First-principles data

At the HSE06 level, MgSnN<sub>2</sub> (Pna2<sub>1</sub>) shows a phonon thermal conductivity in the direction of highest conductivity at room temperature from HSE06 Boltzmann transport calculations of 48.94 W/(m K) and an increase in lattice thermal conductivity on isotopic purification at room temperature (HSE06) of 10.0 %.
According to HSE06, Li<sub>3</sub>Ti<sub>4</sub>SbO<sub>12</sub> (R3) (temperature: 300) has a phonon thermal conductivity in the direction of highest conductivity at room temperature from HSE06 Boltzmann transport calculations of 4.34 W/(m K), an isotropic average of κ<sub>l</sub> at room temperature in the absence of isotopic disorder (HSE06 Boltzmann transport calculation) of 4.21 W/(m K), a fraction of the scattering of heat-carrying phonons arising from four-phonon (4ph) processes in an HSE06 Boltzmann transport calculation at room temperature of 6.2 %, a Λ<sub>50</sub> at room temperature (phonon BTE, HSE06) of 32.8 nm, a lattice thermal conductivity along the a axis at room temperature from the Boltzmann transport equation with HSE06 of 4.34 W/(m K) and a bb component of the lattice thermal conductivity tensor at room temperature (BTE with HSE06 force constants) of 4.34 W/(m K).
At the HSE06 level, wurtzite AlN (P63mc) (temperature: 300) shows a phonon thermal conductivity in the direction of highest conductivity at room temperature from HSE06 Boltzmann transport calculations of 343.51 W/(m K), an isotropic average of κ<sub>l</sub> at room temperature in the absence of isotopic disorder (HSE06 Boltzmann transport calculation) of 333.26 W/(m K), a fraction of the scattering of heat-carrying phonons arising from four-phonon (4ph) processes in an HSE06 Boltzmann transport calculation at room temperature of 2.0 %, a Λ<sub>50</sub> at room temperature (phonon BTE, HSE06) of 259.5 nm, a lattice thermal conductivity along the a axis at room temperature from the Boltzmann transport equation with HSE06 of 343.51 W/(m K) and a bb component of the lattice thermal conductivity tensor at room temperature (BTE with HSE06 force constants) of 343.51 W/(m K). Experimentally, it has a thermal conductivity of 170 W/(m K) (packaging material).
At the HSE06 level, calcite-type ScBO<sub>3</sub> (temperature: 300, grain: 20) shows a phonon thermal conductivity in the direction of highest conductivity at room temperature from HSE06 Boltzmann transport calculations of 18.76 W/(m K), an isotropic average of κ<sub>l</sub> at room temperature in the absence of isotopic disorder (HSE06 Boltzmann transport calculation) of 18.61 W/(m K), a fraction of the scattering of heat-carrying phonons arising from four-phonon (4ph) processes in an HSE06 Boltzmann transport calculation at room temperature of 4.8 %, a Λ<sub>50</sub> at room temperature (phonon BTE, HSE06) of 31.6 nm, a lattice thermal conductivity along the a axis at room temperature from the Boltzmann transport equation with HSE06 of 18.76 W/(m K) and a bb component of the lattice thermal conductivity tensor at room temperature (BTE with HSE06 force constants) of 18.76 W/(m K). In experiments on it, the thermal conductivity is 23 W/(m K) (along c, 300 K, absolute steady-state longitudinal heat flow).
At the HSE06 level, GaGeCN (R3m) (temperature: 300, grain: 20) shows a phonon thermal conductivity in the direction of highest conductivity at room temperature from HSE06 Boltzmann transport calculations of 161.37 W/(m K), an isotropic average of κ<sub>l</sub> at room temperature in the absence of isotopic disorder (HSE06 Boltzmann transport calculation) of 237.02 W/(m K), a fraction of the scattering of heat-carrying phonons arising from four-phonon (4ph) processes in an HSE06 Boltzmann transport calculation at room temperature of 2.7 %, a Λ<sub>50</sub> at room temperature (phonon BTE, HSE06) of 254.2 nm, a lattice thermal conductivity along the a axis at room temperature from the Boltzmann transport equation with HSE06 of 161.37 W/(m K) and a bb component of the lattice thermal conductivity tensor at room temperature (BTE with HSE06 force constants) of 161.37 W/(m K).
At the HSE06 level, Al3BN4 (Pmn21) (temperature: 300, grain: 20) shows a phonon thermal conductivity in the direction of highest conductivity at room temperature from HSE06 Boltzmann transport calculations of 125.85 W/(m K), an isotropic average of κ<sub>l</sub> at room temperature in the absence of isotopic disorder (HSE06 Boltzmann transport calculation) of 118.07 W/(m K), a fraction of the scattering of heat-carrying phonons arising from four-phonon (4ph) processes in an HSE06 Boltzmann transport calculation at room temperature of 1.0 %, a Λ<sub>50</sub> at room temperature (phonon BTE, HSE06) of 226.6 nm, a lattice thermal conductivity along the a axis at room temperature from the Boltzmann transport equation with HSE06 of 115.55 W/(m K) and a bb component of the lattice thermal conductivity tensor at room temperature (BTE with HSE06 force constants) of 109.92 W/(m K).
At the HSE06 level, LiSr<sub>4</sub>CeCd<sub>4</sub>P<sub>7</sub> (R3m) (temperature: 300) shows a phonon thermal conductivity in the direction of highest conductivity at room temperature from HSE06 Boltzmann transport calculations of 3.48 W/(m K), an isotropic average of κ<sub>l</sub> at room temperature in the absence of isotopic disorder (HSE06 Boltzmann transport calculation) of 2.99 W/(m K), a fraction of the scattering of heat-carrying phonons arising from four-phonon (4ph) processes in an HSE06 Boltzmann transport calculation at room temperature of 7.7 %, a Λ<sub>50</sub> at room temperature (phonon BTE, HSE06) of 26.5 nm, a lattice thermal conductivity along the a axis at room temperature from the Boltzmann transport equation with HSE06 of 3.48 W/(m K) and a bb component of the lattice thermal conductivity tensor at room temperature (BTE with HSE06 force constants) of 3.48 W/(m K).
According to HSE06, Al2Si2O7 (C2/c) (temperature: 300) has a phonon thermal conductivity in the direction of highest conductivity at room temperature from HSE06 Boltzmann transport calculations of 24.19 W/(m K), an isotropic average of κ<sub>l</sub> at room temperature in the absence of isotopic disorder (HSE06 Boltzmann transport calculation) of 22.06 W/(m K), a fraction of the scattering of heat-carrying phonons arising from four-phonon (4ph) processes in an HSE06 Boltzmann transport calculation at room temperature of 7.7 %, a Λ<sub>50</sub> at room temperature (phonon BTE, HSE06) of 148.8 nm, a lattice thermal conductivity along the a axis at room temperature from the Boltzmann transport equation with HSE06 of 21.52 W/(m K) and a bb component of the lattice thermal conductivity tensor at room temperature (BTE with HSE06 force constants) of 20.29 W/(m K).
At the HSE06 level, anatase HfO2 (I41/amd) (temperature: 300, grain: 20) shows a phonon thermal conductivity in the direction of highest conductivity at room temperature from HSE06 Boltzmann transport calculations of 22.71 W/(m K), an isotropic average of κ<sub>l</sub> at room temperature in the absence of isotopic disorder (HSE06 Boltzmann transport calculation) of 18.63 W/(m K), a fraction of the scattering of heat-carrying phonons arising from four-phonon (4ph) processes in an HSE06 Boltzmann transport calculation at room temperature of 8.0 %, a Λ<sub>50</sub> at room temperature (phonon BTE, HSE06) of 45.4 nm, a lattice thermal conductivity along the a axis at room temperature from the Boltzmann transport equation with HSE06 of 22.71 W/(m K) and a bb component of the lattice thermal conductivity tensor at room temperature (BTE with HSE06 force constants) of 22.71 W/(m K). In the lab, HfO2 (phase not stated) shows a thermal conductivity of 1.14 W/(m K) (298 to 698 K).
According to HSE06, KMgAs (P4/nmm) (temperature: 300) has a phonon thermal conductivity in the direction of highest conductivity at room temperature from HSE06 Boltzmann transport calculations of 5.47 W/(m K), an isotropic average of κ<sub>l</sub> at room temperature in the absence of isotopic disorder (HSE06 Boltzmann transport calculation) of 4.31 W/(m K), a fraction of the scattering of heat-carrying phonons arising from four-phonon (4ph) processes in an HSE06 Boltzmann transport calculation at room temperature of 13.0 %, a Λ<sub>50</sub> at room temperature (phonon BTE, HSE06) of 20.5 nm, a lattice thermal conductivity along the a axis at room temperature from the Boltzmann transport equation with HSE06 of 5.47 W/(m K) and a bb component of the lattice thermal conductivity tensor at room temperature (BTE with HSE06 force constants) of 5.47 W/(m K).
According to HSE06, AlAsO4 (Cmmm) (temperature: 300) has a phonon thermal conductivity in the direction of highest conductivity at room temperature from HSE06 Boltzmann transport calculations of 70.04 W/(m K), an isotropic average of κ<sub>l</sub> at room temperature in the absence of isotopic disorder (HSE06 Boltzmann transport calculation) of 49.93 W/(m K), a fraction of the scattering of heat-carrying phonons arising from four-phonon (4ph) processes in an HSE06 Boltzmann transport calculation at room temperature of 4.3 %, a Λ<sub>50</sub> at room temperature (phonon BTE, HSE06) of 74.2 nm, a lattice thermal conductivity along the a axis at room temperature from the Boltzmann transport equation with HSE06 of 25.90 W/(m K) and a bb component of the lattice thermal conductivity tensor at room temperature (BTE with HSE06 force constants) of 53.57 W/(m K).
According to HSE06, Mg<sub>6</sub>NiO<sub>8</sub> (Fm-3m) (temperature: 300) has a phonon thermal conductivity in the direction of highest conductivity at room temperature from HSE06 Boltzmann transport calculations of 18.55 W/(m K), an isotropic average of κ<sub>l</sub> at room temperature in the absence of isotopic disorder (HSE06 Boltzmann transport calculation) of 19.24 W/(m K), a fraction of the scattering of heat-carrying phonons arising from four-phonon (4ph) processes in an HSE06 Boltzmann transport calculation at room temperature of 3.7 %, a Λ<sub>50</sub> at room temperature (phonon BTE, HSE06) of 45.2 nm, a lattice thermal conductivity along the a axis at room temperature from the Boltzmann transport equation with HSE06 of 18.55 W/(m K) and a bb component of the lattice thermal conductivity tensor at room temperature (BTE with HSE06 force constants) of 18.55 W/(m K).
According to HSE06, hexagonal Y2O2S (P-3m1) (temperature: 300) has a phonon thermal conductivity in the direction of highest conductivity at room temperature from HSE06 Boltzmann transport calculations of 16.71 W/(m K), an isotropic average of κ<sub>l</sub> at room temperature in the absence of isotopic disorder (HSE06 Boltzmann transport calculation) of 15.06 W/(m K), a fraction of the scattering of heat-carrying phonons arising from four-phonon (4ph) processes in an HSE06 Boltzmann transport calculation at room temperature of 3.7 %, a Λ<sub>50</sub> at room temperature (phonon BTE, HSE06) of 52.9 nm, a lattice thermal conductivity along the a axis at room temperature from the Boltzmann transport equation with HSE06 of 16.71 W/(m K) and a bb component of the lattice thermal conductivity tensor at room temperature (BTE with HSE06 force constants) of 16.71 W/(m K).
According to HSE06, Sn17Ge2 (P1) (temperature: 300) (remark: k-mesh untested) has a phonon thermal conductivity in the direction of highest conductivity at room temperature from HSE06 Boltzmann transport calculations of 0.79 W/(m K), an isotropic average of κ<sub>l</sub> at room temperature in the absence of isotopic disorder (HSE06 Boltzmann transport calculation) of 0.73 W/(m K), a lattice thermal conductivity along the a axis at room temperature from the Boltzmann transport equation with HSE06 of 0.75 W/(m K), a bb component of the lattice thermal conductivity tensor at room temperature (BTE with HSE06 force constants) of 0.64 W/(m K) and a HSE06 lattice thermal conductivity κ<sub>lat</sub> in the c direction at room temperature from the phonon Boltzmann equation of 0.77 W/(m K).
At the HSE06 level, Pt2SnO6 (P2/m) (temperature: 300) shows a phonon thermal conductivity in the direction of highest conductivity at room temperature from HSE06 Boltzmann transport calculations of 92.97 W/(m K), an isotropic average of κ<sub>l</sub> at room temperature in the absence of isotopic disorder (HSE06 Boltzmann transport calculation) of 43.36 W/(m K), a fraction of the scattering of heat-carrying phonons arising from four-phonon (4ph) processes in an HSE06 Boltzmann transport calculation at room temperature of 4.0 %, a Λ<sub>50</sub> at room temperature (phonon BTE, HSE06) of 158.0 nm, a lattice thermal conductivity along the a axis at room temperature from the Boltzmann transport equation with HSE06 of 17.17 W/(m K) and a bb component of the lattice thermal conductivity tensor at room temperature (BTE with HSE06 force constants) of 92.97 W/(m K).
At the HSE06 level, murdochite-type Mg<sub>6</sub>MnO<sub>8</sub> (temperature: 300) (remark: without scattering by spins) shows a phonon thermal conductivity in the direction of highest conductivity at room temperature from HSE06 Boltzmann transport calculations of 15.38 W/(m K), an isotropic average of κ<sub>l</sub> at room temperature in the absence of isotopic disorder (HSE06 Boltzmann transport calculation) of 15.88 W/(m K), a lattice thermal conductivity along the a axis at room temperature from the Boltzmann transport equation with HSE06 of 15.38 W/(m K), a bb component of the lattice thermal conductivity tensor at room temperature (BTE with HSE06 force constants) of 15.38 W/(m K) and a HSE06 lattice thermal conductivity κ<sub>lat</sub> in the c direction at room temperature from the phonon Boltzmann equation of 15.38 W/(m K).
According to HSE06, Sr<sub>2</sub>Pr<sub>2</sub>As<sub>3</sub>Br (R-3m) (temperature: 300) has a phonon thermal conductivity in the direction of highest conductivity at room temperature from HSE06 Boltzmann transport calculations of 3.08 W/(m K), an isotropic average of κ<sub>l</sub> at room temperature in the absence of isotopic disorder (HSE06 Boltzmann transport calculation) of 2.45 W/(m K), a fraction of the scattering of heat-carrying phonons arising from four-phonon (4ph) processes in an HSE06 Boltzmann transport calculation at room temperature of 20.5 %, a Λ<sub>50</sub> at room temperature (phonon BTE, HSE06) of 12.8 nm, a lattice thermal conductivity along the a axis at room temperature from the Boltzmann transport equation with HSE06 of 3.08 W/(m K) and a bb component of the lattice thermal conductivity tensor at room temperature (BTE with HSE06 force constants) of 3.08 W/(m K).
At the HSE06 level, Y<sub>7</sub>O<sub>6</sub>F<sub>9</sub> (Pc) (temperature: 300) shows a phonon thermal conductivity in the direction of highest conductivity at room temperature from HSE06 Boltzmann transport calculations of 2.48 W/(m K), an isotropic average of κ<sub>l</sub> at room temperature in the absence of isotopic disorder (HSE06 Boltzmann transport calculation) of 2.06 W/(m K), a fraction of the scattering of heat-carrying phonons arising from four-phonon (4ph) processes in an HSE06 Boltzmann transport calculation at room temperature of 8.0 %, a Λ<sub>50</sub> at room temperature (phonon BTE, HSE06) of 6.5 nm, a lattice thermal conductivity along the a axis at room temperature from the Boltzmann transport equation with HSE06 of 1.86 W/(m K) and a bb component of the lattice thermal conductivity tensor at room temperature (BTE with HSE06 force constants) of 1.84 W/(m K).
At the HSE06 level, wurtzite BeTe (P6<sub>3</sub>mc) (temperature: 300) shows a phonon thermal conductivity in the direction of highest conductivity at room temperature from HSE06 Boltzmann transport calculations of 69.32 W/(m K), an isotropic average of κ<sub>l</sub> at room temperature in the absence of isotopic disorder (HSE06 Boltzmann transport calculation) of 144.50 W/(m K), a fraction of the scattering of heat-carrying phonons arising from four-phonon (4ph) processes in an HSE06 Boltzmann transport calculation at room temperature of 10.5 %, a Λ<sub>50</sub> at room temperature (phonon BTE, HSE06) of 149.9 nm, a lattice thermal conductivity along the a axis at room temperature from the Boltzmann transport equation with HSE06 of 69.32 W/(m K) and a bb component of the lattice thermal conductivity tensor at room temperature (BTE with HSE06 force constants) of 69.32 W/(m K).
According to HSE06, Tl<sub>2</sub>La<sub>2</sub>Ag<sub>4</sub>ThTe<sub>8</sub> (C2/m) (temperature: 300) has a phonon thermal conductivity in the direction of highest conductivity at room temperature from HSE06 Boltzmann transport calculations of 0.45 W/(m K), an isotropic average of κ<sub>l</sub> at room temperature in the absence of isotopic disorder (HSE06 Boltzmann transport calculation) of 0.31 W/(m K), a fraction of the scattering of heat-carrying phonons arising from four-phonon (4ph) processes in an HSE06 Boltzmann transport calculation at room temperature of 27.9 %, a Λ<sub>50</sub> at room temperature (phonon BTE, HSE06) of 2.4 nm, a lattice thermal conductivity along the a axis at room temperature from the Boltzmann transport equation with HSE06 of 0.17 W/(m K) and a bb component of the lattice thermal conductivity tensor at room temperature (BTE with HSE06 force constants) of 0.45 W/(m K).
At the HSE06 level, LaAc3Al4O12 (Im-3m) (temperature: 300, grain: 20) shows a phonon thermal conductivity in the direction of highest conductivity at room temperature from HSE06 Boltzmann transport calculations of 11.00 W/(m K), an isotropic average of κ<sub>l</sub> at room temperature in the absence of isotopic disorder (HSE06 Boltzmann transport calculation) of 11.03 W/(m K), a fraction of the scattering of heat-carrying phonons arising from four-phonon (4ph) processes in an HSE06 Boltzmann transport calculation at room temperature of 7.0 %, a Λ<sub>50</sub> at room temperature (phonon BTE, HSE06) of 7.1 nm, a lattice thermal conductivity along the a axis at room temperature from the Boltzmann transport equation with HSE06 of 11.00 W/(m K) and a bb component of the lattice thermal conductivity tensor at room temperature (BTE with HSE06 force constants) of 11.00 W/(m K).
At the HSE06 level, Sn<sub>4</sub>GeSi<sub>3</sub> (P-43m) (temperature: 300) shows a phonon thermal conductivity in the direction of highest conductivity at room temperature from HSE06 Boltzmann transport calculations of 69.32 W/(m K), an isotropic average of κ<sub>l</sub> at room temperature in the absence of isotopic disorder (HSE06 Boltzmann transport calculation) of 81.53 W/(m K), a four-phonon contribution to the total scattering rate of heat-carrying phonons at room temperature (HSE06) of 18 %, a Λ<sub>50</sub> at room temperature (phonon BTE, HSE06) of 1654.6 nm, a lattice thermal conductivity along the a axis at room temperature from the Boltzmann transport equation with HSE06 of 69.32 W/(m K) and a bb component of the lattice thermal conductivity tensor at room temperature (BTE with HSE06 force constants) of 69.32 W/(m K).
According to HSE06, Ge<sub>3</sub>SiO<sub>8</sub> (Cmmm) (temperature: 300) has a phonon thermal conductivity in the direction of highest conductivity at room temperature from HSE06 Boltzmann transport calculations of 48.10 W/(m K), an isotropic average of κ<sub>l</sub> at room temperature in the absence of isotopic disorder (HSE06 Boltzmann transport calculation) of 41.56 W/(m K), a fraction of the scattering of heat-carrying phonons arising from four-phonon (4ph) processes in an HSE06 Boltzmann transport calculation at room temperature of 2.3 %, a Λ<sub>50</sub> at room temperature (phonon BTE, HSE06) of 71.0 nm, a lattice thermal conductivity along the a axis at room temperature from the Boltzmann transport equation with HSE06 of 37.23 W/(m K) and a bb component of the lattice thermal conductivity tensor at room temperature (BTE with HSE06 force constants) of 33.89 W/(m K).
According to HSE06, TlBaPrSc<sub>2</sub>Se<sub>2</sub>S<sub>4</sub> (Cc) (temperature: 300) has a phonon thermal conductivity in the direction of highest conductivity at room temperature from HSE06 Boltzmann transport calculations of 0.74 W/(m K), an isotropic average of κ<sub>l</sub> at room temperature in the absence of isotopic disorder (HSE06 Boltzmann transport calculation) of 0.53 W/(m K), a fraction of the scattering of heat-carrying phonons arising from four-phonon (4ph) processes in an HSE06 Boltzmann transport calculation at room temperature of 13.7 %, a Λ<sub>50</sub> at room temperature (phonon BTE, HSE06) of 7.2 nm, a lattice thermal conductivity along the a axis at room temperature from the Boltzmann transport equation with HSE06 of 0.60 W/(m K) and a bb component of the lattice thermal conductivity tensor at room temperature (BTE with HSE06 force constants) of 0.41 W/(m K).
According to HSE06, CuInSeS (Pmm2) (temperature: 300) has a phonon thermal conductivity in the direction of highest conductivity at room temperature from HSE06 Boltzmann transport calculations of 8.95 W/(m K), an isotropic average of κ<sub>l</sub> at room temperature in the absence of isotopic disorder (HSE06 Boltzmann transport calculation) of 8.08 W/(m K), a four-phonon contribution to the total scattering rate of heat-carrying phonons at room temperature (HSE06) of 22 %, a Λ<sub>50</sub> at room temperature (phonon BTE, HSE06) of 304.9 nm, a lattice thermal conductivity along the a axis at room temperature from the Boltzmann transport equation with HSE06 of 8.45 W/(m K) and a bb component of the lattice thermal conductivity tensor at room temperature (BTE with HSE06 force constants) of 8.95 W/(m K).
According to HSE06, MgBeMn<sub>2</sub>Al<sub>4</sub>Mo<sub>3</sub>O<sub>16</sub> (P3m1) (temperature: 300) (remark: without scattering by spins) has a phonon thermal conductivity in the direction of highest conductivity at room temperature from HSE06 Boltzmann transport calculations of 14.21 W/(m K), an isotropic average of κ<sub>l</sub> at room temperature in the absence of isotopic disorder (HSE06 Boltzmann transport calculation) of 12.57 W/(m K), a lattice thermal conductivity along the a axis at room temperature from the Boltzmann transport equation with HSE06 of 14.21 W/(m K), a bb component of the lattice thermal conductivity tensor at room temperature (BTE with HSE06 force constants) of 14.21 W/(m K) and a HSE06 lattice thermal conductivity κ<sub>lat</sub> in the c direction at room temperature from the phonon Boltzmann equation of 8.76 W/(m K).
At the HSE06 level, WO<sub>2</sub> (Fm-3m) (temperature: 300) (remark: without scattering by spins) shows a phonon thermal conductivity in the direction of highest conductivity at room temperature from HSE06 Boltzmann transport calculations of 43.86 W/(m K), an isotropic average of κ<sub>l</sub> at room temperature in the absence of isotopic disorder (HSE06 Boltzmann transport calculation) of 44.51 W/(m K), a lattice thermal conductivity along the a axis at room temperature from the Boltzmann transport equation with HSE06 of 43.86 W/(m K), a bb component of the lattice thermal conductivity tensor at room temperature (BTE with HSE06 force constants) of 43.86 W/(m K) and a HSE06 lattice thermal conductivity κ<sub>lat</sub> in the c direction at room temperature from the phonon Boltzmann equation of 43.86 W/(m K).
According to HSE06, Rb<sub>3</sub>Ca<sub>2</sub>VMo<sub>2</sub>O<sub>12</sub> (Cc) has a phonon thermal conductivity in the direction of highest conductivity at room temperature from HSE06 Boltzmann transport calculations of 0.88 W/(m K).
At the HSE06 level, OsB<sub>4</sub> (P4<sub>2</sub>/nmc) (temperature: 300) shows a phonon thermal conductivity in the direction of highest conductivity at room temperature from HSE06 Boltzmann transport calculations of 89.55 W/(m K), an isotropic average of κ<sub>l</sub> at room temperature in the absence of isotopic disorder (HSE06 Boltzmann transport calculation) of 94.29 W/(m K), a fraction of the scattering of heat-carrying phonons arising from four-phonon (4ph) processes in an HSE06 Boltzmann transport calculation at room temperature of 0.7 %, a Λ<sub>50</sub> at room temperature (phonon BTE, HSE06) of 307.2 nm, a lattice thermal conductivity along the a axis at room temperature from the Boltzmann transport equation with HSE06 of 89.55 W/(m K) and a bb component of the lattice thermal conductivity tensor at room temperature (BTE with HSE06 force constants) of 89.55 W/(m K).
At the HSE06 level, Ba6Gd2W3O18 (R-3) (temperature: 300) (remark: without scattering by spins) shows a phonon thermal conductivity in the direction of highest conductivity at room temperature from HSE06 Boltzmann transport calculations of 1.23 W/(m K), an isotropic average of κ<sub>l</sub> at room temperature in the absence of isotopic disorder (HSE06 Boltzmann transport calculation) of 1.10 W/(m K), a lattice thermal conductivity along the a axis at room temperature from the Boltzmann transport equation with HSE06 of 1.23 W/(m K), a bb component of the lattice thermal conductivity tensor at room temperature (BTE with HSE06 force constants) of 1.23 W/(m K) and a HSE06 lattice thermal conductivity κ<sub>lat</sub> in the c direction at room temperature from the phonon Boltzmann equation of 0.83 W/(m K).
According to HSE06, LaZnGa2AlP4O (P63mc) (temperature: 300) has a phonon thermal conductivity in the direction of highest conductivity at room temperature from HSE06 Boltzmann transport calculations of 15.65 W/(m K), an isotropic average of κ<sub>l</sub> at room temperature in the absence of isotopic disorder (HSE06 Boltzmann transport calculation) of 13.62 W/(m K), a fraction of the scattering of heat-carrying phonons arising from four-phonon (4ph) processes in an HSE06 Boltzmann transport calculation at room temperature of 5.3 %, a Λ<sub>50</sub> at room temperature (phonon BTE, HSE06) of 111.8 nm, a lattice thermal conductivity along the a axis at room temperature from the Boltzmann transport equation with HSE06 of 15.65 W/(m K) and a bb component of the lattice thermal conductivity tensor at room temperature (BTE with HSE06 force constants) of 15.65 W/(m K).
According to HSE06, Na<sub>2</sub>PbNiO<sub>4</sub> (C2/c) (temperature: 300) (remark: without scattering by spins) has a phonon thermal conductivity in the direction of highest conductivity at room temperature from HSE06 Boltzmann transport calculations of 4.80 W/(m K), an isotropic average of κ<sub>l</sub> at room temperature in the absence of isotopic disorder (HSE06 Boltzmann transport calculation) of 3.56 W/(m K), a lattice thermal conductivity along the a axis at room temperature from the Boltzmann transport equation with HSE06 of 3.13 W/(m K), a bb component of the lattice thermal conductivity tensor at room temperature (BTE with HSE06 force constants) of 2.80 W/(m K) and a HSE06 lattice thermal conductivity κ<sub>lat</sub> in the c direction at room temperature from the phonon Boltzmann equation of 4.47 W/(m K).